Q: What does WC give for hexagonal CaAuSb in P63mc (remark: doubtful: it relaxed to a cell whose proportions differ from the given one's by over 8%)?
A: The cell volume per atom is 24 Å³/atom.
Experimentally, CaAuSb (P63/mmc) has a volume of 23.85 Å³/atom (diffraction).

Task: estimate the vdW-DF-C09 result for PbCdTe2 in P4/mmm (remark: doubtful: it includes the strain energy of another functional's geometry).
Answer: heat of formation -0.1 eV per atom

Task: estimate the mTASK result for Fr2PtF5 in P4/mmm.
Answer: N(E) within ~0.2 eV of EF 0.057 states/eV per atom

Q: What does rVV10 give for trigonal Pt2ZnGe2 in P-3m1 (at 6 GPa)?
A: The calculated electronic band gap is 0.0 eV.

Q: What does optB86b-vdW give for Ge2STe in R3m (+1.5% biaxial strain in the (0001) plane, other dimensions held)?
A: The E(ε) − E(0) is 4.117 meV atom⁻¹ and the avg. in-plane stress (+ = tension) is 1.831 GPa.

Task: estimate the AM05 result for trigonal NbWAl10 in P312 (remark: doubtful: it includes the strain energy of another functional's geometry).
Answer: heat of formation -0.2 eV per atom

Q: What does DFT-r2SCAN give for tetragonal Sn4CdS4Te in I4/m?
A: The density ρ is 5.372 g/cm3, the average nearest-neighbor distance is 2.649 Å, the unit cell dimension a is 9.424 Å, the cell length c is 5.869 Å and the mean bond length between the Sn site and its 6 nearest neighbours is 3.013 Å.

Q: What does MACE-MPA-0 (machine-learned potential) give for tetragonal LiBa4TaNb2O12 in I4/mmm?
A: The bulk modulus is 115 GPa.

Q: What does DFT-r2SCAN give for monoclinic In2O3 in C2/m (at 15 GPa)?
A: The cell volume per atom is 11 Å³/atom.
When In2O3 (R-3c) at ambient pressure is measured, the volume is 12.61 Å³/atom (diffraction).

Task: estimate the DD-PBE0 result for Na2MnSnS4 in I-4.
Answer: maximum site-projected spin moment 4.333 μB and median ħω of optical transitions 7.039 eV

Q: What does DFT-PBEsol give for tetragonal YFe2Al2 in I4/mmm (AFM stacking of FM (110) layers)?
A: The net magnetic moment μ is 0.0 μB per atom.

Q: What does v2-sregTM give for C40 TaSi2 (under biaxial strain of -0.75% in the (0001) plane)?
A: The N(E) within ~0.2 eV of EF is 0.360 states/eV per atom.

Q: What does r2SCAN+D3(BJ) give for orthorhombic C2H2N2S in Pnma (at 4 GPa)?
A: The cell volume per atom is 11 Å³/atom.

Task: estimate the EAM (force field) result for monoclinic Ni2AgCu5 in C2/m (under biaxial strain of -2% in the (010) plane).
Answer: cell volume per atom 12 Å³/atom

Q: What does DFT-PBEsol give for Ga9SnBi2 in P4/mmm?
A: The density ρ is 7.544 g/cm3, the average nearest-neighbor distance is 2.985 Å, the unit cell dimension a is 4.264 Å, the cell length c is 14.10 Å and the mean bond length between the Ga site and its 12 nearest neighbours is 3.127 Å.

Task: estimate the DFT-r2SCAN result for rhombohedral InBiSe2 in R3m (ordering with R3m symmetry, 55% of pairs unlike).
Answer: heat of formation -0.4 eV per atom

Q: What does DFT-PBEsol give for TiFeSi2 in Fm-3m?
A: The calculated electronic band gap is 0.0 eV.

Task: estimate the vdW-DF-C09 result for Hg4ZnTe5 in R-3m.
Answer: calculated electronic band gap 0.0 eV

Task: estimate the LC-ωPBE result for Cd6TiO8 in Fm-3m (at 6 GPa).
Answer: calculated lowest direct band-gap energy E_dir 7.048 eV

Task: estimate the PET-MAD-S 1.6 (machine-learned potential) result for trigonal TiCuB in P-3m1 (under biaxial strain of -3% in the (0001) plane).
Answer: E(ε) − E(0) 20.02 meV atom⁻¹ and avg. in-plane stress (+ = tension) -9.500 GPa

Q: What does PET-OMAD-S (machine-learned potential) give for rhombohedral W2ZnC in R-3m?
A: The elastic modulus C44 is 63.67 GPa, the Poisson's ratio (Voigt–Reuss–Hill average) is 0.361, the aggregate compressional wave velocity VP is 4.549 km/s, the polycrystalline transverse sound velocity is 2.122 km/s and the Debye characteristic temperature from elastic data is 304.1 K.

Q: What does DFT-PBEsol give for tetragonal scheelite BiVO4 (ε_[001] = -3%, uniaxial)?
A: The electron effective mass is 1.06 mₑ.

Task: estimate the DFT-r2SCAN result for orthorhombic BaAgPbGa2 in Imm2.
Answer: N(E) within ~0.2 eV of EF 0.414 states/eV per atom

Task: estimate the DFT-PBEsol result for tetragonal Pb2CaNSb in P4/mmm.
Answer: cell volume per atom 24 Å³/atom

Task: estimate the DFT-HSE06 result for orthorhombic Ta3W3Mo2 in Immm (ε_[001] = -2.4%, uniaxial).
Answer: calculated electronic band gap 0.0 eV

Task: estimate the DFT-PBEsol result for hexagonal Ru9Ni in P-6m2 (under biaxial strain of -3.6% in the (0001) plane).
Answer: cell volume per atom 12 Å³/atom

Task: estimate the MACE-MPA-0 (machine-learned potential) result for MnOs4Co2Pd in I4/mmm.
Answer: cell volume per atom 13 Å³/atom

Task: estimate the rSCAN result for hexagonal Au in P6/mmm.
Answer: N(E) within ~0.2 eV of EF 0.261 states/eV per atom and mean Fermi speed 15.01 10⁵ m/s

Q: What does DFT-PBEsol give for tetragonal Mg2Sc2Hf in I4/mmm?
A: The calculated electronic band gap is 0.0 eV.

Task: estimate the PET-OMat-S (machine-learned potential) result for Pd4CuIn5 in P3m1.
Answer: elastic modulus C11 87.66 GPa, elastic modulus C12 53.80 GPa, elastic modulus C13 78.84 GPa, elastic modulus C33 118.2 GPa and elastic modulus C44 -160.6 GPa

Task: estimate the PET-OMat-S (machine-learned potential) result for tetragonal Sc5PdAl4 in P4/mmm.
Answer: cell volume per atom 19 Å³/atom

Q: What does DFT-HSE06 give for KAg3CdC6N6 in P312?
A: The cell volume per atom is 22 Å³/atom.